Calculated properties

| crystal | symmetry | system | method | remark | magnetic moment [μ_B/atom] | experiment |
|---|---|---|---|---|---|---|
| hexagonal Ta₃Ti₂N₅ | No. 187 | - | GGA-PBEsol | - | 0.08 | - |
| tetragonal Cu₂MnSiSe₄ | No. 121 | - | LDA (VWN) | - | 0.62 | - |
| tetragonal MnZn₃Te₄ | No. 111 | - | GGA-PBEsol | - | 0.00 | - |
| triclinic AgMnInTe₃ | No. 1 | - | HSE | - | 0.00 | - |
| tetragonal TiNb₂Mn₃ | No. 123 | - | r2SCAN-L | - | 0.06 | - |
| triclinic LaNiO₄ | No. 2 | - | HSE | - | 0.17 | - |
| tetragonal VTiTaO₆ | No. 102 | - | MS0 | - | 0.22 | - |
| cubic TiCrNiAl | No. 216 | - | WC | - | 0.35 | - |
| monoclinic HfVSi₂O₇ | No. 5 | pressure: 4.5 GPa | LDA+U | - | 0.27 | - |
| MnGa2S4 | I-4 | +3% biaxial strain in the (001) plane, other dimensions held | r²SCAN | - | 0.71 | - |
| TiAl3-type VPt₃ | - | - | r²SCAN | - | 0.26 | saturation moment per atom = 0.025 μB (4.2 K, high-field magnetization to 150 kOe) |
| NiMnCr4Se8 | F-43m | - | LDA | doubtful | 1.07 | - |
| B20 chromium monogermanide | No. 198 | - | BEEF-vdW | - | 0.49 | - |
| CoPt2Ni2 | I4mm | - | LDA (VWN) | - | 0.72 | - |
| rhombohedral NiCoSe₂ | No. 166 | - | AM05 | - | 0.12 | - |
| tetragonal MnNiCu₂ | No. 119 | - | HSE | - | 1.19 | - |
| tetragonal CrRh₄ | No. 87 | +1% [100] uniaxial strain | rev-vdW-DF2 | - | 0.31 | - |
| NbCuCo4 | F-43m | - | LDA (VWN) | - | 0.47 | - |
| Co2NiAl | P4/mmm | - | LDA | - | 0.74 | - |
| RhRu | Pm-3m | - | rVV10 | - | 0.55 | - |
| triclinic TiAgCl₆ | No. 2 | - | GGA-PBEsol | - | 0.12 | - |
| CaReBr5Cl | P1 | on the lattice of CaMnBr5Cl | rVV10 | - | 0.38 | - |
| ScCu2NiB | P4/mmm | on the lattice of ScIr2NiB | LDA | - | 0.00 | - |
| MoIrNiZn | I-4m2 | on the lattice of TaIrNiZn | LAK | - | 0.24 | - |
| monoclinic copper(III) fluoride (CuF₃) | No. 12 | -0.8% (001) biaxial strain | mTASK | - | 0.50 | - |
| rhombohedral Li₂ReCl₆ | No. 148 | - | r²SCAN | - | 0.33 | - |
| orthorhombic NbMo₂In₉ | No. 69 | - | GGA-PBEsol | - | 0.13 | - |
| trigonal Sr₂LaFe₂RuO₉ | No. 164 | - | GGA-PBEsol | - | 0.61 | - |
| tetragonal Rh₂Cu₃ | No. 139 | - | HISS | doubtful | 0.53 | - |
| cubic Mn₂CoAl | No. 216 | applied [110]–[001] shear of +4.5% | GGA-PBEsol | doubtful | 0.50 | unstrained Mn2CoAl (F-43m): saturation moment per atom = 0.4875 μB (polycrystal, 5 K, SQUID) |
| tetragonal Fe₃Co₄Ge | No. 123 | pressure: 8 GPa | LDA | - | 1.74 | - |
| tetragonal NbCoNiSi₂ | No. 119 | - | GGA-PBEsol | - | 0.05 | - |